In [Pm-3m]
functional: RPBE+D3
mean atomic volume: 29.1 Å^3/atom
observed: In (I4/mmm): volume 26.02 Å³/atom (diffraction)

RuIrGeSi [P4mm], (001) in-plane biaxial strain of +0.5%
functional: DFT (r2SCAN)
mean atomic volume: 13.6 Å^3/atom

Bi4SSeTe4 [C2/m], at 6 GPa
functional: GFN1-xTB (tight binding)
mean atomic volume: 25.9 Å^3/atom

PbY2ZrO6 [I-42m]
functional: DFT (PBEsol)
mean atomic volume: 14.2 Å^3/atom

BiTaC2 [R3m]
functional: r²SCAN+rVV10
mean atomic volume: 19.2 Å^3/atom

NaLiNb2O6 [R3], at 2 GPa
functional: DFT (PBEsol)
mean atomic volume: 11.1 Å^3/atom

Mg2Zn3Se5 [R3m]
functional: DFT (PBEsol)
mean atomic volume: 23.8 Å^3/atom

wurtzite ZnS [P63mc], (0001) in-plane biaxial strain of -0.8%
functional: WC
mean atomic volume: 19.5 Å^3/atom
observed: unstrained ZnS (P63mc): volume 19.81 Å³/atom (diffraction)

In4Te2SeS [P3m1]
functional: DFT (LDA)
mean atomic volume: 30.5 Å^3/atom

FeCo2Ni [P4/mmm]
functional: DFT (PBEsol)
mean atomic volume: 10.6 Å^3/atom

Ni [Fm-3m]
functional: DFT (PBE)
mean atomic volume: 10.9 Å^3/atom
observed: volume 10.94 Å³/atom (diffraction)

WMoS4 [R3m], +3% uniaxial strain along [1-100]
functional: MACE-MPA-0+D3(BJ) (machine-learned potential)
mean atomic volume: 18.0 Å^3/atom

RuCo2Si6 [P-3m1], at 5 GPa
functional: DFT (PBE)
mean atomic volume: 13.2 Å^3/atom

TaTiSi2 [Cmmm]
functional: DFT (LDA)
mean atomic volume: 14.6 Å^3/atom

Pb6CdZnSe8 [P2/m]
functional: DFT (PBE)
mean atomic volume: 27.9 Å^3/atom

Cd3In2SnO8 [Cm], (010) in-plane biaxial strain of -0.8%
functional: SevenNet-l3i5+D3(BJ) (machine-learned potential)
mean atomic volume: 14.5 Å^3/atom